W5Mo2N7 [P-6m2], +4.5% shear strain between [0001] and [11-20] by PBEsol -> N(E) within ~0.4 eV of E_F 0.522 states/eV per atom, strain energy E_s 6.965 meV/atom, tangential stress 4.588 GPa
rock-salt germanium carbide [Fm3̄m, #225] by rev-vdW-DF2 -> E_f 1.19 eV per atom
AgCuIn₄ [I422, #97], -3% equibiaxial strain in (110) by PBEsol -> lattice constant a 6.773 Å, c 5.184 Å, mass density 8.821 g/cc, avg. NN distance r_NN 2.775 Å, shortest Cu nearest-neighbour distance 2.592 Å, longest center-to-vertex distance in the Cu coordination polyhedron 2.909 Å
PbSnPF [Amm2, #38] by rev-vdW-DF2 -> E_f -0.67 eV per atom
SnPbSi₂Ge₄ [Fmm2, #42] by PET-MAD-S 1.6 (machine-learned potential) -> V/N 25.8 Å3/atom
Al₈C₃Si₃ [Cm, #8], +2% equibiaxial strain in (001) by PET-OMat-S (machine-learned potential) -> strain energy E_s 7.138 meV/atom, ⟨σ_∥⟩ (tension positive) 3.488 GPa
Y₂CoGe₂O₈ [P1, #1] by PBE+U -> V/N 12.2 Å3/atom
AlNb₄VN₆ [P3m1, #156] by PBEsol -> N(E) within ~0.4 eV of E_F 0.491 states/eV per atom
spinel zinc gallate, +1.2% strain applied along the [111] axis by GFN1-xTB (tight binding) -> strain energy E_s 0.638 meV/atom, axial stress under uniaxial loading (tensile positive) 1.517 GPa
LaBiAl₂O₆ [R32, #155] by r2SCAN+D3(BJ)-ATM -> V/N 10.8 Å3/atom
NaAgO [P4/nmm, #129] by PBE+D3(BJ) (remark: doubtful: it includes the strain energy of another functional's geometry) -> energy relative to the ordered F4̄3m structure -28.62 meV/atom
V₆SnSb [Pm3̄, #200], +2% equibiaxial strain in (110) by PET-OMat-S (machine-learned potential) -> strain energy E_s 7.034 meV/atom, ⟨σ_∥⟩ (tension positive) 3.824 GPa
NbMoO₅ [Amm2, #38], +2.4% equibiaxial strain in (001) by LDA -> N(E) within ~0.2 eV of E_F 0.438 states/eV per atom, near-E_F spin polarization 17.00 %, maximum atom-resolved spin moment 0.266 μB
Sn (tin) [P6₃/mmc, #194] by LDA -> V/N 33.5 Å3/atom [experiment: Sn (I41/amd): volume = 27.06 Å³/atom (298 K, diffraction)]
HfN (hafnium nitride) [Fm3̄m, #225], using the TiN cell parameters by PBEsol (remark: without LO-TO splitting) -> highest-frequency Γ mode without LO–TO splitting 717 cm^-1
ordered Mg₀.₅Cd₀.₅B₂H₈ [Cmm2, #35] by r2SCAN+D3(BJ) -> V/N 8.7 Å3/atom
MnFePtNi9 [P4mm], +4.5% shear strain between [001] and [110] by PBE -> N(E) within ~0.4 eV of E_F 1.091 states/eV per atom, near-E_F spin polarization -38.59 %, maximum atom-resolved spin moment 3.136 μB
ZrWSn₂S₈ [C2/m, #12] by PBEsol (remark: doubtful: it includes the strain energy of another functional's geometry) -> E_f -0.77 eV per atom
HfTiRuN₃ [P3m1, #156] by r2SCAN -> N(E) within ~0.2 eV of E_F 0.430 states/eV per atom
KMnH₃ [Pm3̄m, #221], ISPIN = 1 by PBEsol -> lattice constant a 3.615 Å, mass density 3.412 g/cc, avg. NN distance r_NN 1.957 Å
NaZnAs [P4/nmm, #129], +2.25% equibiaxial strain in (001) by PBE -> strain energy E_s 5.398 meV/atom, ⟨σ_∥⟩ (tension positive) 1.811 GPa
ordered LiTa₀.₅Nb₀.₅O₃ [R3̄, #148] by HSE06@PBE -> theoretical E_gap 4.82 eV
PbZnSe₂ [P3m1, #156] by LDA -> V/N 28.0 Å3/atom
beta-FeB [Pnma] by PBE (remark: doubtful) -> N(E) within ~0.2 eV of E_F 0.889 states/eV per atom
In2Ga2SbAs3 [R3m] by PBE -> mass density 5.239 g/cc, avg. NN distance r_NN 2.595 Å, lattice constant a 4.300 Å, c 42.50 Å, avg. NN distance at the Sb site (4 neighbors) 2.747 Å
HfSiS [P4/nmm, #129] by PBE+D3(BJ) -> V/N 16.3 Å3/atom [experiment: volume = 16.52 Å³/atom (diffraction)]
ordered Mg₀.₂₅Cd₀.₂₅Zn₀.₅O [P3m1, #156], -1% equibiaxial strain in (0001) by LDA (remark: doubtful: the gap is so narrow that the bands may be inverted) -> orientationally averaged effective hole mass (harmonic average) 0.366 m₀
HfGeO₄ (hafnium germanate) [P4̄m2, #115], pressurized to 4 GPa by PBE0@PBE -> theoretical direct gap E_g,dir 3.236 eV
Zn₃SSeTe [P3m1, #156] by rSCAN -> N(E) within ~0.2 eV of E_F 0.188 states/eV per atom
FeCoNi [P3m1, #156], +1% equibiaxial strain in (0001) by PBE -> theoretical E_gap 0.00 eV
MnCoPtPd [Pmmm] by revPBE -> N(E) within ~0.2 eV of E_F 1.092 states/eV per atom, average Fermi velocity 2.808 10⁵ m/s, near-E_F spin polarization -23.02 %, maximum atom-resolved spin moment 3.403 μB
Sr₂ScMnO₅F [Pmmm, #47] by PBE (remark: not the ground state) -> net magnetization 0.30 μ_B/atom